DFT results

Al4Yb2O [P-6m2] was studied in r²SCAN, where its mean atomic volume equals 18.9 Å³/atom.
MoTaC [Pca21] was studied in r²SCAN, where its mean atomic volume equals 13.1 Å³/atom.
Within r2SCAN+U, Lu2O3 [R-3c] (no spin) is found to have a mean atomic volume of 13.6 Å³/atom. Experiment gives Lu2O3 (I213) a volume of 14.02 Å³/atom (diffraction).
Within r2SCAN+U, Al4MnKRbO9 [Cm] is found to have a mean atomic volume of 11.8 Å³/atom.
Within PBE0, TlLiRb2F6 [Fm-3m] is found to have a mean atomic volume of 15.7 Å³/atom.
VBO4 [I-4] was studied in r²SCAN, where its mean atomic volume equals 14.0 Å³/atom.
CsNbCl3 [P63/mmc] was studied in GGA-PBE, where its mean atomic volume equals 31.9 Å³/atom.
Within r2SCANh, CuLa3SiS7 [P63] is found to have a mean atomic volume of 22.6 Å³/atom.
Within r²SCAN, Hf2BiRbO6 [Pmc21] is found to have a mean atomic volume of 14.4 Å³/atom.
Within r2SCAN+U, BaCo2P2O8 [P-3] is found to have a mean atomic volume of 15.4 Å³/atom. Measurements on it find a volume of 15.01 Å³/atom (diffraction).
Within r²SCAN, CsNiCrF6 [Imma] is found to have a mean atomic volume of 15.1 Å³/atom.
RbMnO2 [C2/m] was studied in r2SCAN+rVV10, where its mean atomic volume equals 14.0 Å³/atom.
Within r2SCAN+rVV10, BiAgCs2I6 [Fm-3m] is found to have a mean atomic volume of 43.4 Å³/atom.
Within r2SCAN+rVV10, Au2LiI3 [C2/m] is found to have a mean atomic volume of 32.8 Å³/atom.
Ti2NiN2 [I4/mmm] was studied in r²SCAN, where its mean atomic volume equals 10.0 Å³/atom.
Within GGA-PBE, PtTa5B2 [I4/mcm] is found to have a mean atomic volume of 14.7 Å³/atom.